{"formula": "Co2AsTe2", "case": "two-dimensional (2D) nanosheet, bilayer, 0° twist, Te atop Co", "xc": "r2SCAN+rVV10", "density of states within about 0.2 eV of the Fermi level [states/eV per atom]": 0.457, "binding energy of the two layers [J/m²]": 0.378}
{"formula": "Sr2LiCuP2 (strontium lithium copper phosphide)", "sg": "Pmm2", "case": "(1+1) SL", "xc": "r2SCAN meta-GGA", "bulk modulus [GPa]": 56}
{"formula": "Cu2AlGaO4 (copper aluminum gallium oxide)", "sg": "P-6m2", "case": "(2+2) SL", "xc": "DFT (PBEsol)", "static permittivity": 10.1}
{"formula": "La-Y-Rh-In compound LaYRh2In4", "sg": "Amm2", "case": "(1+1) SL", "xc": "PET-OMat-S (machine-learned potential)", "bulk modulus [GPa]": 81}
{"formula": "La2NiCuAs2 (lanthanum nickel copper arsenide)", "sg": "P-6m2", "xc": "DFT (PBEsol)", "density of states within about 0.4 eV of the Fermi level [states/eV per atom]": 0.652, "shear modulus (Hill average) [GPa]": 49.51, "Young's modulus (Hill average) [GPa]": 127.6, "elastic constant C11 [GPa]": 183.4, "elastic constant C12 [GPa]": 85.98, "elastic constant C13 [GPa]": 60.94}
{"formula": "WC2", "sg": "R-3m", "xc": "RPA@r2SCAN", "energy of formation [eV/atom]": 1.06}
{"formula": "TaTiSi2 (tantalum titanium silicide)", "sg": "Pmc21", "case": "(2+2) SL", "xc": "DFT (PBEsol)", "density of states within about 0.4 eV of the Fermi level [states/eV per atom]": 0.508}
{"formula": "Sr2Ag4ZnGe3", "sg": "P-4m2", "xc": "DFT-LDA", "density of states within about 0.4 eV of the Fermi level [states/eV per atom]": 0.441}
{"formula": "AlInSe2", "sg": "Pmmn", "case": "2 + 2 superlattice", "xc": "r2SCAN meta-GGA", "remark": "doubtful", "mean electron mass [m_e]": 0.14}
{"formula": "W-Rh-Co compound WRh2Co", "sg": "Ama2", "xc": "rev-vdW-DF2", "calculated band gap [eV]": 0.00}
{"formula": "Ca-Au-Ga compound CaAu3Ga", "sg": "I4mm", "xc": "r2SCAN meta-GGA", "density of states within about 0.4 eV of the Fermi level [states/eV per atom]": 0.369}
{"formula": "Mn4BC", "sg": "Pbcm", "case": "(2+2) SL", "xc": "r2SCAN meta-GGA", "density of states within about 0.4 eV of the Fermi level [states/eV per atom]": 1.087}
{"formula": "Heusler MnCo2Si", "sg": "Fm-3m", "xc": "DFT (PBEsol)", "net moment [μB/atom]": 1.25, "experiment": "saturation moment per atom 1.25 μB (Heusler L2_1, low temperature magnetometry)"}
{"formula": "titanium orthosilicate", "sg": "I41md", "xc": "rSCAN", "hole mass (harmonic mean over directions) [m_e]": 1.566}
{"formula": "Cr3Ge (chromium germanide)", "sg": "P63/mmc", "xc": "HSE06 hybrid DFT", "volume [Å³/atom]": 12.0}
{"formula": "TaTi", "sg": "P4/mmm", "case": "3 + 3 superlattice", "xc": "MS-B86bl", "volume [Å³/atom]": 17.5}